Simulation summary

vdW-DF-cx gives 3C-silicon carbide (F-43m) (uniaxial [001] strain of -1.5%) (remark: without LO-TO splitting) a highest phonon wavenumber at q = 0 (without LO–TO splitting) of 809 cm⁻¹. Measurements on unstrained SiC (3C (zinc blende), F-43m) find a highest zone-centre phonon of 797.5 cm⁻¹ (292 K, FTIR reflectance). LAK predicts that MoSb2 (Pnnm) has a N(E) within ~0.4 eV of E<sub>F</sub> of 0.707 states/eV per atom. DFT-r2SCAN gives Sn<sub>2</sub>SiGe<sub>3</sub> (P3m1) ((0001) plane strained biaxially by -1.5%) a strain-induced change in total energy of 6.280 meV per atom and a mean in-plane normal stress in the tension-positive convention of -2.465 GPa. PBE0@PBE gives GaInO<sub>3</sub> (P6<sub>3</sub>/mmc) ((0001) plane strained biaxially by -0.8%) a calculated minimum direct band gap of 3.831 eV. In the lab, unstrained GaInO3 (β-Ga2O3 type, C2/m) shows a band gap of 3.3 eV (approximate). DFT-PBE predicts that CaNaAsO<sub>4</sub> (Pnma) ((001) plane strained biaxially by +4.5%) has a distance from oxygen to the furthest atom in its first coordination sphere of 1.735 Å and a lattice strain perpendicular to the (001) planes of -3.050 %. DFT-PBEsol predicts that AuMgNa<sub>4</sub> (I422) has a V/N of 28 Å3/atom. PET-OMAD-S (machine-learned potential) predicts that YSc2InN4 (P2/m) (+3.6% biaxial strain in the (001) plane) has a strain-induced change in total energy of 36.28 meV per atom and a mean in-plane normal stress in the tension-positive convention of 12.65 GPa. revTPSS predicts that fcc tin has a V/N of 26 Å3/atom. In experiments on Sn (I41/amd), the volume is 27.06 Å³/atom (298 K, diffraction). optB88-vdW gives Ti<sub>2</sub>ZrBa<sub>3</sub>O<sub>9</sub> (P4mm) a calculated electronic band gap of 1.8 eV. MACE-MPA-0 (machine-learned potential) predicts that In<sub>2</sub>Ti<sub>4</sub>CO (P-3m1) has a formation energy from the elements of -1.0 eV/atom. revTPSS predicts that NaLaSn2O6 (P4/mmm) (at 12 GPa) has a calculated minimum direct band gap of 2.933 eV. HSE06@PBE gives MoW<sub>2</sub>O<sub>9</sub> (Cmmm) (uniaxial [001] strain of +3%) a calculated electronic band gap of 1.8 eV. PBEsol+U predicts that ilmenite CoSnO3 (R-3) (on the lattice of MnSnO3) has a total magnetic moment per atom of 0.0 μ_B/atom. DFT-PBEsol predicts that lacunar spinel GaMo<sub>4</sub>Se<sub>8</sub> ((110) plane strained biaxially by +2.4%) has a total magnetic moment per atom of 0.1 μ_B/atom. PBE+D3(BJ) gives In2GaAlSe6 (R3, rhombohedral) (remark: doubtful) a N(E) within ~0.2 eV of E<sub>F</sub> of 0.021 states/eV per atom. DFT-r2SCAN gives Pb<sub>4</sub>AuPd (I422) ((001) plane strained biaxially by -1.2%) a V/N of 25 Å3/atom. GLLB-SC predicts that Ti<sub>2</sub>ZrPb<sub>3</sub>O<sub>9</sub> (Pmm2) (under biaxial strain of +2% in the (001) plane, other dimensions fixed) (remark: doubtful) has an electron effective mass m* of 1.68 m0. DFT-r2SCAN gives Co<sub>9</sub>S<sub>8</sub> (nonacobalt octasulfide) (Fm-3m) (-3% strain along [001], no Poisson relaxation) an average nearest-neighbour interatomic distance of 2.103 Å, a minimum first-shell coordination distance d<sub>min</sub> of Co of 2.057 Å and a distance from cobalt to the furthest atom in its first coordination sphere of 2.446 Å. PET-MAD-S 1.6 (machine-learned potential) predicts that ordered Si<sub>0.5</sub>Ge<sub>0.25</sub>Sn<sub>0.25</sub> (Pm) (under biaxial strain of +4.5% in the (010) plane, other dimensions fixed) (remark: without LO-TO splitting) has a highest phonon wavenumber at q = 0 (without LO–TO splitting) of 404 cm⁻¹. PET-OMat-S (machine-learned potential) predicts that HfRhGe (P-62m) (-3% biaxial strain in the (10-10) plane) has a V/N of 16 Å3/atom. DFT (LDA) predicts that Li<sub>4</sub>Tl<sub>3</sub>NaS<sub>4</sub> (P-43m) has a V/N of 23 Å3/atom. DFT-PBE gives LiGaTe<sub>2</sub> (lithium gallium telluride) (R3m) (remark: without LO-TO splitting) a highest phonon wavenumber at q = 0 (without LO–TO splitting) of 359 cm⁻¹. In the lab, LiGaTe2 (I-42d) shows a highest zone-centre phonon of 340 cm⁻¹ (Raman and infrared spectra). vdW-DF-cx predicts that BCT-zinc(II) oxide ((001) plane strained biaxially by +1%) has a V/N of 13 Å3/atom. Experiment gives unstrained ZnO (P63mc) a volume of 11.90 Å³/atom (293 K, diffraction). DFT-PBEsol gives BaSrTi2O6 (P4/mmm) (+1.2% biaxial strain in the (100) plane) (remark: without LO-TO splitting) a highest phonon wavenumber at q = 0 (without LO–TO splitting) of 680 cm⁻¹.